DFT results

Formula; Space group; System; Theory; Remark; Result; lab value
L12 GaFe3; Pm-3m, no. 221; uniaxially strained by -0.8% along [001]; DFT-LDA; -; "density of states within about 0.2 eV of the Fermi energy 0.761 states/eV per atom; spin polarisation of the electronic states near the Fermi level 6.40 %; largest on-site spin moment 2.137 Bohr magnetons; strain energy Es 0.186 meV atom⁻¹; axial stress under uniaxial loading (tensile positive) -0.548 GPa"; unstrained GaFe3 (Fm-3m): ordered moment 1.5 μB (for Fe, 298 K, site A)
cubic perovskite CaMoO3; Pm-3m; at 2 GPa; DFT (PBE); doubtful; density of states within about 0.2 eV of the Fermi energy 0.339 states/eV per atom; -
ordered Mg0.5Zn0.5Cl2; P-4m2, no. 115; uniaxially strained by +1% along [110]; DFT-LDA; -; computed VBM–CBM gap 3.84 eV; -
TaO2Br; P42/mmc; at 4.5 GPa; HSE06@PBE; -; computed minimum direct energy gap 1.776 eV; -
AlGaMg3O6; R3m, no. 160; -; MACE-MPA-0 (machine-learned potential); -; "C44 52.37 GPa; Poisson's ratio (Hill) 0.369; aggregate compressional wave velocity VP 7.574 km s⁻¹; transverse acoustic velocity vT in polycrystalline form 3.446 km s⁻¹; Debye temperature (elastic) 515.8 K"; -
IrLaP; I4_1md, no. 109; -; SCAN; -; density of states within about 0.2 eV of the Fermi energy 0.623 states/eV per atom; -
TiPbO3; Amm2, no. 38; +1% equibiaxial strain in (001); DFT (PBE); -; average volume per atom 13.2 Å^3/atom; unstrained TiPbO3 (P4mm): volume 12.62 Å³/atom (298 K, diffraction)
CsNaF2; P4/mmm; -; DFT-LDA; -; CBM effective mass 0.52 m₀; -
C11Si; Cm, no. 8; -; rev-vdW-DF2; -; CBM effective mass 0.65 m₀; -
B2 RhAl; Pm-3m; -; r2SCAN+rVV10; -; "density of states within about 0.2 eV of the Fermi energy 0.232 states/eV per atom; ⟨vF⟩ 5.684 10⁵ m/s; arithmetic mean of the Voigt and Reuss shear moduli 108.9 GPa; modulus of elasticity (Hill average) 280.2 GPa; C11 336.7 GPa; C12 160.7 GPa"; -
LaLuH6; R-3m; -; DFT (PBE); -; average volume per atom 9.3 Å^3/atom; -
ordered AgCl0.8Br0.2; I4/mmm, no. 139; -; PBE+D3(BJ); -; computed minimum direct energy gap 2.316 eV; -